{"compound": "BaPdZnIn2", "space_group": "P4/nmm", "method": "DFT (r2SCAN)", "interband ε2 at 0.5 eV": 86, "interband ε2 at 0.75 eV": 47, "interband ε2 at 1 eV": 36, "interband ε2 at 1.25 eV": 29, "interband ε2 at 1.5 eV": 24, "interband ε2 at 2 eV": 13}
{"compound": "Na2UO2Cl4", "space_group": "C2/m", "method": "r2SCAN+rVV10", "energy offset between the first and second valence bands [eV]": 0.00}
{"compound": "Sr2PaScAs4", "space_group": "P2/m", "method": "r2SCAN+rVV10", "effective hole mass 7° away from the [101] direction [m0]": 0.27, "hole effective mass along b [m0]": 0.68, "effective hole mass 4° away from the [10−1] direction [m0]": 5.9}
{"compound": "BaAgInTe3", "space_group": "P2_1/m", "method": "r2SCAN+rVV10", "average Bader volume of Ag [Å^3]": 22.1, "average Bader volume of Ba [Å^3]": 28.9, "average Bader volume of In [Å^3]": 24.1, "average Bader volume of Te [Å^3]": 44.5}
{"compound": "Cs2K2OBr2", "space_group": "I4/mmm", "method": "r2SCAN+rVV10", "absolute value of the nuclear quadrupole coupling constant of potassium [MHz]": 11.9, "highest-frequency K NQR line [MHz]": 6.01, "EFG tensor eigenvalue Vzz for O [×10²¹ V/m²]": -0.95, "O quadrupolar asymmetry parameter ηQ": 0.00, "absolute value of the nuclear quadrupole coupling constant of oxygen [MHz]": 0.586, "highest-frequency O NQR line [MHz]": 0.176}
{"compound": "BaSn2As2", "space_group": "R-3m", "method": "hybrid DFT (HSE06)", "calculated SOC-corrected band gap [eV]": 0.00}
{"compound": "BiF5", "space_group": "C2/c", "method": "r2SCAN+rVV10", "EFG tensor eigenvalue Vzz for Bi [×10²¹ V/m²]": 66.5, "Bi quadrupolar asymmetry parameter ηQ": 0.03, "absolute value of the nuclear quadrupole coupling constant of bismuth [MHz]": 679, "highest-frequency Bi NQR line [MHz]": 113}
{"compound": "C12H10I3N2Sb", "space_group": "P-1", "method": "r2SCAN+rVV10", "mean Bader effective charge QB of N [e]": -1.36, "mean Bader effective charge QB of H [e]": 0.09, "mean Bader effective charge QB of C [e]": 0.16, "mean Bader effective charge QB of Sb [e]": 1.28, "mean Bader effective charge QB of I [e]": -0.46}
{"compound": "Cs2InTiI6", "space_group": "C2/m", "method": "r2SCAN+U+rVV10", "energy separation to the next valence band of the same spin [eV]": 0.13}
{"compound": "NaSi", "space_group": "C2/c", "lab value": "bulk modulus = 24 GPa (powder, Murnaghan equation of state)", "method": "DFT (r2SCAN)", "G [GPa]": 11.2, "Young modulus [GPa]": 28.3, "transverse contraction ratio": 0.27, "density ρ [g/cm^3]": 1.79, "bulk modulus B [GPa]": 17.8, "elastic anisotropy index Aᵁ": 2.1}
{"compound": "SrMgSi2", "space_group": "Pnma", "method": "DFT (r2SCAN)", "average Bader volume of Sr [Å^3]": 19.7, "average Bader volume of Mg [Å^3]": 7.3, "average Bader volume of Si [Å^3]": 32.0}
{"compound": "Tl2HI2", "space_group": "C2/m", "method": "r2SCAN+rVV10", "electron density-of-states effective mass [m0]": 1.3, "Nc at 300 K [cm^-3]": 3.5e+19, "energy distance from the lowest conduction band to the next [eV]": 0.64, "hole effective mass mp* [m0]": 1.0, "hole density-of-states effective mass [m0]": 1.2, "hole effective density of states (Nv) at 300 K [cm^-3]": 3.3e+19}
{"compound": "C5H4CdN2O5", "space_group": "P2_1/c", "method": "r2SCAN+rVV10 shifted to the HSE06 gap", "refractive index for 589 nm light polarised at an angle of 9° to the a-axis": 1.60, "refractive index along the b axis at 589 nm": 1.91, "refractive index at 589 nm for light polarized nearly perpendicular to the ab plane": 2.03}
{"compound": "La4YTe7", "space_group": "Cm", "method": "r2SCAN+rVV10", "ρλ product along the least favorable axis [×10⁻¹⁶ Ω m²]": 338}
{"compound": "Ti2NiPdCu2Al2", "space_group": "P-4m2", "method": "DFT (r2SCAN)", "σ_abs/V for a small spherical nanoparticle in water at λ = 400–700 nm [μm²/μm³]": 14, "σ_abs/V for a small spherical nanoparticle in water at λ = 700–1350 nm [μm²/μm³]": 5.8}
{"compound": "GaSF", "space_group": "Pmn21", "method": "r2SCAN+rVV10", "conduction-band effective mass [m0]": 0.41}